PbSrRu2O6 [Fm-3m] / MACE-MPA-0 (machine-learned potential) / G_Hill 49.56 GPa / E_VRH 135.1 GPa / c11 217.0 GPa / c12 138.6 GPa / c44 57.97 GPa / Voigt-Reuss-Hill Poisson ratio ν_VRH 0.363
rhombohedral Al4C2Si [R3m, no. 160] / PET-MAD-S 1.6 (machine-learned potential) / G_Hill 34.24 GPa / E_VRH 92.46 GPa / c11 166.2 GPa / c12 57.21 GPa / c13 71.21 GPa / c33 199.8 GPa
orthorhombic In2Al3P2As3 [Imm2, no. 44] / PET-MAD-S 1.6 (machine-learned potential) / G_Hill 35.57 GPa / E_VRH 90.58 GPa / Voigt-Reuss-Hill Poisson ratio ν_VRH 0.273 / empirically estimated Vickers hardness 5.371 GPa / speed of sound (longitudinal, polycrystalline) 5.248 km s⁻¹ / speed of sound (shear waves, polycrystal) 2.931 km s⁻¹
Ag2AuSn [Pm] / MACE-MPA-0 (machine-learned potential) / G_Hill 14.95 GPa / E_VRH 41.94 GPa
orthorhombic indium(I) bromide (InBr) [Cmcm, no. 63] / DFT-r2SCAN / G_Hill 8.01 GPa / E_VRH 20.61 GPa
Pb2SSe [R-3m] / DFT (LDA) / G_Hill 35.58 GPa / E_VRH 89.62 GPa / c11 107.4 GPa / c12 31.28 GPa / c13 47.73 GPa
tetragonal CsV2P2 [I4/mmm, no. 139] / PET-OMat-S (machine-learned potential) / G_Hill 21.13 GPa / E_VRH 53.16 GPa / c11 63.56 GPa / c12 46.67 GPa / c13 12.44 GPa / c33 64.63 GPa
trigonal Cd2MgSe3 [P3m1, no. 156] / DFT-PBEsol / G_Hill 15.18 GPa / E_VRH 41.39 GPa / c11 76.18 GPa / c12 40.85 GPa / c13 35.70 GPa
monoclinic Ga8P3As3Sb2 [Pm, no. 6] / PET-MAD-S 1.6 (machine-learned potential) / G_Hill 41.20 GPa / E_VRH 101.7 GPa / Voigt-Reuss-Hill Poisson ratio ν_VRH 0.234 / empirically estimated Vickers hardness 6.221 GPa / speed of sound (longitudinal, polycrystalline) 4.874 km s⁻¹ / speed of sound (shear waves, polycrystal) 2.870 km s⁻¹
B1 lanthanum arsenide / DFT (LDA) / G_Hill 46.33 GPa / E_VRH 115.7 GPa / c11 184.4 GPa / c12 23.08 GPa / c44 31.40 GPa
clausthalite (lead selenide) / DFT (LDA) / G_Hill 34.37 GPa / E_VRH 86.38 GPa / c11 154.3 GPa / c12 11.59 GPa / c44 20.06 GPa / Voigt-Reuss-Hill Poisson ratio ν_VRH 0.257 [experiment: shear modulus = 25.3 GPa (300 K, ultrasonic pulse-echo), Young's modulus = 65.2 GPa (300 K, from measured sound speeds, ultrasonic pulse-echo), C11 = 123.7 GPa (300 K), C12 = 19.3 GPa (300 K), C44 = 15.53 GPa (cubic, single crystal, 298 K), Poisson's ratio = 0.27 (polycrystal)]
cubic Mo3Pd [Pm-3m, no. 221], on the lattice of Mo3Ni / MACE-MPA-0 (machine-learned potential) / G_Hill 75.66 GPa / E_VRH 211.5 GPa / c11 387.8 GPa / c12 322.3 GPa / c44 131.1 GPa / Voigt-Reuss-Hill Poisson ratio ν_VRH 0.398
tetragonal Ga2PAs [P-4m2, no. 115], on the lattice of In2PAs / DFT-PBEsol (remark: doubtful) / G_Hill 31.33 GPa / E_VRH 62.77 GPa / c11 64.94 GPa / c12 -4.63 GPa / c13 2.64 GPa / c33 57.82 GPa
orthorhombic Ag5Cl3I2 [Immm, no. 71] / DFT-PBEsol / G_Hill 9.94 GPa / E_VRH 28.02 GPa / Voigt-Reuss-Hill Poisson ratio ν_VRH 0.410 / speed of sound (longitudinal, polycrystalline) 3.154 km s⁻¹ / speed of sound (shear waves, polycrystal) 1.233 km s⁻¹
Mg2Co3Ni3C2 [P4mm] / MACE-MPA-0 (machine-learned potential) / G_Hill 72.43 GPa / E_VRH 188.8 GPa / configurational energy (P-4m2 ordering taken as zero) -12.98 meV atom⁻¹
rhombohedral Sn2Pb5Si [R3m, no. 160] / PET-OMAD-S (machine-learned potential) / G_Hill 11.76 GPa / E_VRH 31.56 GPa / c11 49.79 GPa / c12 24.82 GPa / c13 23.05 GPa / c33 57.86 GPa
wurtzite zinc telluride / MACE-MPA-0+D3(BJ) (machine-learned potential) / G_Hill 19.57 GPa / E_VRH 52.14 GPa / c11 79.45 GPa / c12 43.03 GPa / c13 30.86 GPa / c33 97.53 GPa [experiment: ZnTe (F-43m): shear modulus = 23 GPa (polycrystal, 298 K), Young's modulus = 61.1 GPa]
trigonal AgPtCu [P3m1, no. 156] / PET-OMat-S (machine-learned potential) / G_Hill 53.55 GPa / E_VRH 143.7 GPa / c11 255.1 GPa / c12 114.8 GPa / c13 97.15 GPa / c33 234.1 GPa
trigonal MoNiP2 [P-3m1, no. 164] / PET-OMat-S (machine-learned potential) / G_Hill 101.3 GPa / E_VRH 257.6 GPa / c11 288.2 GPa / c12 134.3 GPa / c13 125.8 GPa / c33 341.3 GPa
cubic perovskite strontium stannate / DFT-PBE / G_Hill 87.72 GPa / E_VRH 218.2 GPa / c11 275.3 GPa / c12 75.19 GPa / c44 80.34 GPa
cubic Cr3ZnN [Pm-3m, no. 221] / PET-OMat-S (machine-learned potential) / G_Hill 81.00 GPa / E_VRH 206.5 GPa / maximum zone-centre vibrational frequency of the computational cell 655.3 1/cm / Voigt-Reuss-Hill Poisson ratio ν_VRH 0.275 / speed of sound (longitudinal, polycrystalline) 6.143 km s⁻¹ / speed of sound (shear waves, polycrystal) 3.424 km s⁻¹
tetragonal LaBiAl2O6 [P4/mmm, no. 123] / SevenNet-l3i5+D3(BJ) (machine-learned potential) / G_Hill 114.4 GPa / E_VRH 290.8 GPa / c11 313.9 GPa / c12 164.6 GPa / c13 153.1 GPa / c33 340.3 GPa
trigonal TaSiC2 [P3m1, no. 156] / PET-MAD-S 1.6 (machine-learned potential) / G_Hill 112.0 GPa / E_VRH 285.1 GPa / c11 368.4 GPa / c12 90.49 GPa / c13 137.9 GPa / c33 422.1 GPa
omeiite (OsAs2) [Pnnm, no. 58] / DFT-PBEsol / G_Hill 127.7 GPa / E_VRH 311.9 GPa